Within GGA-PBE, neutral v(Si) (site 1 of 3) in ordered Sn0.2Si0.3Ge0.5 (Cm, #8) (periodic cell with 30 atoms) is found to have a density of states within about 0.4 eV of the Fermi level of 0.216 states/eV per atom.
L11 PtCu(10-10) (R-3m, #166) (3.9 Å slab) was studied in vdW-DF-C09, where its computed band gap equals 0.00 eV.
Zr(Nb) in HfNb2CN2 (P-3m1, #164) (12.5% Zr substitution) was studied in GGA-PBEsol, where its lattice constant a equals 3.157 Å, its lattice constant c equals 7.724 Å, its mean distance from the doped site to its 6 nearest neighbours equals 2.262 Å and its change in volume per atom equals 1.097 %.
MgSiO3(001) (C2/m, #12) (16.7 Å slab) was studied in PBE+D3(BJ), where its electron affinity equals 3.61 eV.
Nb(110) (7.0 Å slab) was studied in r²SCAN, where its work function equals 4.66 eV. Experimentally, it has a work function of 4.63 eV ((110) face).
Within PET-OMat-S (machine-learned potential), a neutral Si vacancy (site 3 of 4) in Si8CGe7 (P1) (32-atom cell, from the pure elements) is found to have a defect formation energy of 2.38 eV.
The (11-20) surface of MgCdZnO3 (P3m1) (8.4 Å film) was studied in GGA-PBE, where its computed smallest direct gap equals 1.183 eV.
Within GGA-PBE, GaN (Cmc2_1, #36) (with +1.2% equibiaxial strain applied parallel to (11-20)) is found to have a computed widest gap near the Fermi level of 1.958 eV and a computed gap between filled and empty levels of 1.958 eV. When unstrained GaN (wurtzite, P63mc) is measured, the band gap is 3.4 eV (at Γ).
A two-dimensional (2D) nanosheet of ordered In0.5Ga0.5Se (P6_3mc, #186) (3 layers thick) was studied in PBE+D3(BJ) (remark: doubtful), where its ionization energy equals 5.68 eV.
Within GGA-PBEsol, TiNiSi2 (Pmmn, #59) is found to have a lowest optical phonon at the zone centre (negative if imaginary) of 136.2 cm⁻¹.
A neutral Cs vacancy in α-CsHF2 (I4/mcm) (32-atom cell) was studied in GGA-PBEsol, where its mean outward shift of the defect site's first shell of neighbours equals 0.206 Å and its largest shift of a host atom equals 0.296 Å.
Within GFN1-xTB (tight binding), neutral S(i) in NbWS2Se2 (P-6m2, #187) (periodic cell with 24 atoms) (remark: doubtful: the cells may differ in a second way, such as a distortion that only some of them made, so their differences needn't come from the stated change) is found to have a density of states within about 0.4 eV of the Fermi level of 0.284 states/eV per atom.
Neutral v(Nb) in WC-type NbN (periodic cell with 54 atoms) was studied in GGA-PBE, where its mean outward shift of the defect site's first shell of neighbours equals 0.114 Å and its largest shift of a host atom equals 0.117 Å.
Within RPBE, B2 MgSc(110) (5.0 Å slab) (remark: doubtful: it includes the strain energy of another functional's geometry) is found to have a surface energy of 0.91 J/m2.
Li2IrReO6 (R-3, #148) was studied in DFT-LDA (remark: doubtful: the gap is so narrow that the bands may be crossed or inverted), where its computed band gap equals 0.12 eV.
The (110) surface of CdO (Fm-3m) (8.3 Å film) was studied in BLYP, where its density of states within about 0.2 eV of the Fermi level equals 0.205 states/eV per atom.
Within GFN1-xTB (tight binding), As(Si) in Si (sublattice concentration 1/32) is found to have a computed widest gap near the Fermi level of 0.477 eV and a computed gap between filled and empty levels of 0.000 eV. Experimentally, undoped Si (cubic, Fd-3m) has a band gap of 1.12 eV (298 K).
A two-dimensional (2D) nanosheet of ordered Sn0.5Ge0.5Bi2Se4 (Cm, #8) (2 layers thick) was studied in r2SCAN+D3(BJ), where its cleavage energy equals 0.35 J/m2.
C(F) in Li2F (P-3m1, #164) (sublattice concentration 1/9) was studied in SevenNet-0 (machine-learned potential), where its substitution energy equals 7.68 eV.
ordered Ga0.2Al0.8P0.2Sb0.8 (R3m, #160) was studied in GGA-PBEsol, where its lattice constant a equals 4.258 Å and its lattice constant c equals 52.15 Å.
Neutral v(Se) (site 2 of 3) in ordered WS1.25Se0.75 (P3m1, #156) (36-atom cell, chemical potentials of the pure elements) was studied in PET-OMat-S (machine-learned potential) (remark: doubtful: it includes the strain energy of another functional's geometry), where its defect formation energy equals 2.40 eV.
ordered Sn0.3Ge0.4Si0.3 (Cm, #8) was studied in GGA-PBE, where its lattice constant a equals 13.89 Å, its lattice constant b equals 4.201 Å, its lattice constant c equals 10.30 Å, its density equals 4.633 g/cm³, its mean distance to the nearest neighbour equals 2.525 Å and its β of the conventional cell equals 119.3 °.
Within MACE-MPA-0 (machine-learned potential), a two-dimensional (2D) nanosheet of LaYC2I2 (Cm, #8) (1L) (remark: doubtful: it includes the strain energy of another functional's geometry) is found to have an energy of formation of -1.00 eV/atom.
Within optB88-vdW, neutral v(Ti) (site 1 of 2) in TaTi3Se8 (P-3m1, #164) (36-atom cell, chemical potentials of the pure elements) (remark: doubtful: it includes the strain energy of another functional's geometry) is found to have a defect formation energy of 5.43 eV.
Within r²SCAN, S(N) (next to 6 Al) in ordered Al0.75Ga0.25N (Pm-3m, #221) (sublattice concentration 1/16) (remark: doubtful) is found to have a net spin moment of the cell of 0.344 μB and a largest spin moment on one atom of 0.021 μB.
Within DFT-LDA, GaP(110) (5.8 Å slab) is found to have a surface energy of 1.04 J/m2. Experimentally, it has a surface energy of 1.5 J/m² (single crystal, (110) face, indentation bend fracture).
HfSiO4(010) (Cmmm, #65) (9.8 Å slab) was studied in GGA-PBEsol, where its ionization energy equals 6.83 eV.
Within r²SCAN, neutral v(O) in ZnRh2O4 spinel (56-atom cell, chemical potentials of the pure elements) is found to have a defect formation energy of 3.28 eV.
B2 TiRu(110) (Pm-3m, #221) (8.7 Å slab) was studied in GGA-PBE, where its mean distance to the nearest neighbour equals 2.599 Å, its distance between the film's outermost nuclei equals 6.519 Å and its shortest distance between two atoms equals 2.535 Å.
YAgIn(110) (I4mm, #107) (9.9 Å slab) was studied in GGA-PBE, where its work function equals 3.51 eV.
A neutral O vacancy (site 6 of 6) in AlGa3O6 (Cm) (30-atom cell, from the pure elements) was studied in PW91 (remark: doubtful: it includes the strain energy of another functional's geometry), where its defect formation energy equals 4.68 eV.
Li3PS4(100) (I-42m, #121) (13.9 Å slab) was studied in r²SCAN, where its electron affinity equals 3.49 eV.